Compound & Symmetry & Functional & V/N [Å³/atom] & measured \\
\hline
BiOF & #87 & HSE06 & 22.1 & BiOF (P4/nmm): volume = 14.57 Å³/atom (diffraction) \\
MgCl2·2H2O & C2/m & r²SCAN+D3 & 12.2 & volume = 12.65 Å³/atom (298 K, diffraction) \\
NaMnAs & #129 & PBE & 20.0 & volume = 20.87 Å³/atom (diffraction) \\
Zr$_3$Te$_4$S & #166 & r²SCAN+rVV10 & 27.0 & - \\